First-principles data

According to r2SCAN+D3, LiEuPSe4 in Ama2, orthorhombic has an E_form of -1.06 eV/atom. At the PBE+D3 level, natrotantite (Na2Ta4O11) shows a unit-cell edge length a of 6.227 Å and a cell length c of 36.780 Å. As measured, it has a = 6.208, c = 36.659 Å (hexagonal). According to GGA-PBE, Fe2BP3O12 in P6_3/m, hexagonal has a cell volume per atom of 12.1 Å3/atom. When Fe2BP3O12 (P63/m) is measured, the volume is 11.49 Å³/atom (293 K, diffraction). At the PBE+D3 level, B1 lanthanum monotelluride shows a unit-cell edge length a of 6.403 Å. In the lab, it shows a = 6.42 Å (NaCl structure, X-ray powder diffraction).